At the PBE+D3(BJ) level, a neutral Te-on-Se antisite defect (site 2 of 6) in Se5 Te1 in P1, #1 (36-atom simulation cell) (remark: doubtful: the k-points may have missed a band edge, or a crossing of bands) shows a calculated largest spacing between adjacent energy levels near the Fermi level of 0.710 eV and a calculated energy gap between occupied and unoccupied states of 0.710 eV. At the DFT-PBE level, the (10-10) surface of SiC in P63/mmc (7.5 Å film) shows a work function of 6.03 eV. Experiment gives SiC (phase not stated) a work function of 3.5 eV (thermionic emission). According to HSE06@PBE, Cl1 K1 O3(100) in Pnma, #62 (6.9-Å-thick slab) has a calculated electronic band gap of 6.93 eV. Measurements on bulk Cl1 K1 O3 (P21/m) find a band gap of 8.0 eV (reflection and photoemission yield spectra). According to PET-OMat-S (machine-learned potential), Ag1 C2 N2 Rb1 in R-3, #148 has a bulk modulus of 10 GPa. According to DFT-PBEsol, hexagonal Pd₂Ge(10-10) (5.8-Å-thick slab) has a calculated electronic band gap of 0.00 eV. According to RPBE, Mn3 Sn1(0001) in P6₃/mmc, #194 (4.2-Å-thick slab) has a magnetic moment of 2.27 μB/atom. At the MACE-MPA-0 (machine-learned potential) level, a neutral P vacancy defect (site 2 of 4) in Al2 As1 Ga1 P2 in P1, #1 (24-atom supercell, elemental reference states) shows a ΔEf of 3.19 eV. At the r2SCAN+D3(BJ) level, TaMoS3Se in P3m1 shows an a of 3.281 Å and a lattice parameter c of 12.40 Å.